DFT (PBEsol) gives a slab cut parallel to the (100) plane of BFeIr (slab thickness of about 8 Å, indexed in the ordered cell, Fe atoms nearest the surface replaced with Co) a density of states within about 0.2 eV of the Fermi energy of 0.658 states/eV per atom, a near-EF spin polarization of -40.02 % and a highest spin moment of any atom of 2.454 μB.
HISS predicts that the (110) surface of NiMoO4 [Cmcm] (9.4 Å film) has an ionization potential (IP) of 6.87 eV.
rev-vdW-DF2 predicts that a neutral molybdenum-on-tantalum antisite defect (Mo_Ta) in MoNbRhTa [F-43m] (32-atom cell, μi = μi(pure element)) (remark: doubtful: it includes the strain energy of another functional's geometry) has a formation energy E_f of 0.89 eV.
HSE12 predicts that a (1 0 1)-oriented EuFSbZn surface [P4/nmm] (7.7 Å thin film) (remark: doubtful: this k-mesh is coarse for a metal) has an ionization potential (IP) of 4.36 eV.
PBE0 predicts that ordered GaTe0.5Se0.5 [P3m1] has a calculated maximum gap around the Fermi energy of 1.557 eV and a calculated energy gap between occupied and unoccupied states of 1.557 eV. Measurements on GaTe0.5Se0.5 (alloy, monoclinic, C2/m) find a band gap of 1.8 eV (nanostructure, photoluminescence).
MS-PBEl gives iron at the chromium position (Fe_Cr) in CrGaTa [C2/m] (substituted fraction x = 1/12) (remark: doubtful: it includes the strain energy of another functional's geometry) a substitution energy E_sub of -0.08 eV.
r²SCAN+rVV10 gives a (0 0 1)-oriented alpha-FeSi2 surface (10.2 Å thin film) a surface energy per unit area of 2.55 J m-2.
TM predicts that V2Al3 [Cmcm] has a density of states within about 0.4 eV of the Fermi energy of 0.835 states/eV per atom.
BEEF-vdW predicts that ordered KInAs0.25P0.75 [P1] has a me* of 0.21 m_e.
TASK predicts that Na2LaSbS4 [P2/m] has a me* of 0.47 m_e.
hybrid DFT (HSE06) predicts that a (11-20)-oriented AuBi2Cu3Sn2 surface [P3m1] (8.6 Å thin film) has a calculated band gap of 0.00 eV.
TM predicts that a neutral zinc-site vacancy (V_Zn) in α-Br4K2Zn (28-atom cell, μi = μi(pure element)) (remark: doubtful: it includes the strain energy of another functional's geometry) has a formation energy E_f of 4.21 eV.
SevenNet-0 (machine-learned potential) predicts that phosphorus at the arsenic position (P_As) (site 1 of 6) in ordered In0.625Ga0.375As [Pmm2] (substituted fraction x = 1/16) has a substitution energy E_sub of -0.04 eV.
BEEF-vdW predicts that the (101) surface of Hf4CuGa [P4/mcc] (6.1 Å film) has a vacuum work function of 3.90 eV.
rVV10 predicts that a neutral sulfur-site vacancy (V_S) (site 1 of 4) in Mo2S8SnW [P-6m2] (48-atom cell, μi = μi(pure element)) has a formation energy E_f of 3.68 eV.
hybrid DFT (HSE06) predicts that AlAs3Ga4N2 [R3m] has a calculated band gap of 0.00 eV.